Computed values

orthorhombic Co₂Ir₂NiAg [Amm2] / SevenNet-0 (machine-learned potential) / frequency of the lowest Γ-point optical mode (negative values denote imaginary frequencies) 80.18 cm⁻¹
CoIr [P3m1] / optB88-vdW / average DOS within approximately ±0.2 eV of the Fermi level 1.083 states/eV per atom / mean Fermi velocity ⟨v_F⟩ 3.505 10⁵ m/s / spin polarization around the Fermi energy -20.49 % / largest local spin magnetic moment μ_spin 1.522 μ_B
tetragonal Ga₂Te₅ [I4/m], +1.12% [001]/[100] shear strain / PET-OMat-S (machine-learned potential) / E(ε) − E(0) 0.215 meV/atom / shear stress τ 0.180 GPa
rhombohedral Hf₂Ga₂C [R3̄m] / DFT-HSE06 / average DOS within approximately ±0.2 eV of the Fermi level 0.321 states/eV per atom
cubic Co₃Ga [Fm3̄m] / DFT-r2SCAN / bulk modulus K 178 GPa
SrHfSb2 [R-3m] / MACE-MPA-0 (machine-learned potential) / cell volume per atom 30 Å3/atom
GaBN2 [P-4m2] / DFT-PBEsol / effective mass of electrons 0.46 mₑ
orthorhombic Y₂ScNbO₇ [Cmcm] / DFT-r2SCAN (remark: doubtful) / effective mass of electrons 1.71 mₑ
orthorhombic Hf₂TiSiO₈ [Cmm2], -3% biaxial strain parallel to (001), zero out-of-plane strain / GLLB-SC / harmonic average of the effective mass of holes over crystal directions 2.251 mₑ
orthorhombic Ca₂OS [Pmmn] / DFT-PBEsol / cell volume per atom 19 Å3/atom
AgNCO [Cmcm], at 6 GPa / N12-SX / calculated minimum direct energy gap 2.768 eV
tetragonal AgCu₂GaTe₄ [I4̄2m], (001) in-plane biaxial strain of +2% / rMS-RPBEl / average DOS within approximately ±0.2 eV of the Fermi level 0.587 states/eV per atom
tetragonal HfTiC [P4/nmm] / PET-MAD-S 1.6 (machine-learned potential) / G_VRH 118.3 GPa / modulus of elasticity (Hill average) 291.2 GPa / elastic constant C11 308.0 GPa / elastic constant C12 123.7 GPa / elastic constant C13 97.25 GPa / elastic constant C33 368.1 GPa
tetragonal Ag₂NiSnS₄ [I4̄] / optB88-vdW / net magnetization 0.0 Bohr magnetons per atom
monoclinic Zn₄Sn₃SiAs₈ [C2] / PET-OMAD-S (machine-learned potential) / cell volume per atom 24 Å3/atom
orthorhombic Fe₅RuPd₄ [Cmmm], (100) in-plane biaxial strain of -2% / PBEsol+DMFT / largest local d moment surviving at long times in the paramagnet 2.644 μ_B / largest instantaneous d-shell magnetic moment 2.831 μ_B
tetragonal TiPtGe [P4/nmm], (001) in-plane biaxial strain of +2.25% / DFT-r2SCAN / cell volume per atom 19 Å3/atom
In4NPAs2 [P-4m2] / DFT-PBEsol / elastic constant C44 35.90 GPa / Hill-averaged Poisson ratio 0.320 / empirical-model Hv 4.350 GPa / polycrystalline longitudinal sound velocity 4.365 km s⁻¹ / S-wave velocity of the polycrystalline material 2.247 km s⁻¹ / Debye temperature from elastic constants 260.4 K
orthorhombic TaV₃Pt₄ [Pmm2] / rSCAN (remark: doubtful: it includes the strain energy of another functional's geometry) / formation enthalpy -0.5 eV per atom
ilmenite NiTiO₃, uniaxial strain ∥ [0001]: +1% / DFT-PBEsol / cell volume per atom 10 Å3/atom [lab value: unstrained NiTiO3 (R-3): volume 10.08 Å³/atom (diffraction)]
monoclinic Sc₂AlNbO₇ [C2/m], C2/m site ordering, fraction of unlike pairs = 100% / DFT-r2SCAN (remark: doubtful) / harmonic average of the effective mass of holes over crystal directions 4.197 mₑ
tetragonal VAg₃ [I4/mmm] / DFT (LDA) (remark: not the ground state; doubtful: it includes the strain energy of another functional's geometry) / formation enthalpy 0.4 eV per atom
orthorhombic La₂Pd₃Au₄ [Fmmm], (100) in-plane biaxial strain of -1% / DFT-r2SCAN / average DOS within approximately ±0.2 eV of the Fermi level 0.388 states/eV per atom / E(ε) − E(0) 2.955 meV/atom / mean in-plane stress (negative in compression) -2.315 GPa
tetragonal SmNiRuGe₂ [I4̄m2], P = 1.5 GPa / DFT-r2SCAN (remark: doubtful: the cells may be in different spin or electronic states, so their differences needn't come from the stated change) / average DOS within approximately ±0.2 eV of the Fermi level 1.457 states/eV per atom / spin polarization around the Fermi energy 72.85 % / largest local spin magnetic moment μ_spin 5.574 μ_B
monoclinic P₂TeO₈ [C2/m] / HSE06+D3 / calculated bandgap energy 3.5 eV
monoclinic ordered TiGe₀.₄Si₀.₆ [P2/m], P = 3 GPa / DFT-r2SCAN / longest Ge–neighbour distance in the first coordination sphere 2.840 Å / dilatation ΔV/V -2.061 %
monoclinic Ga₂Al₂NP₃ [Cm], (100) in-plane biaxial strain of -1% / TPSS (remark: doubtful: the gap is so narrow that the bands may be inverted) / harmonic average of the effective mass of holes over crystal directions 0.282 mₑ
cubic BaSi₂, (001) in-plane biaxial strain of +1.2% / DFT-PBEsol / E(ε) − E(0) 1.996 meV/atom / mean in-plane stress (negative in compression) 1.070 GPa
monoclinic In₂Ga₃AlAs₆ [P2] / DFT-r2SCAN / cell volume per atom 25 Å3/atom
monoclinic SrPb₅Te₆ [C2/m], (001) in-plane biaxial strain of -3% / DFT-HSE06 / cell volume per atom 34 Å3/atom
orthorhombic MnFe₅CoNi [Immm], (001) in-plane biaxial strain of +3% / r2SCAN-L / average DOS within approximately ±0.2 eV of the Fermi level 0.910 states/eV per atom / spin polarization around the Fermi energy -23.47 % / largest local spin magnetic moment μ_spin 2.604 μ_B
HfTiFe3P2 [R3m] / LDA (VWN) (remark: doubtful) / effective mass of electrons 2.19 mₑ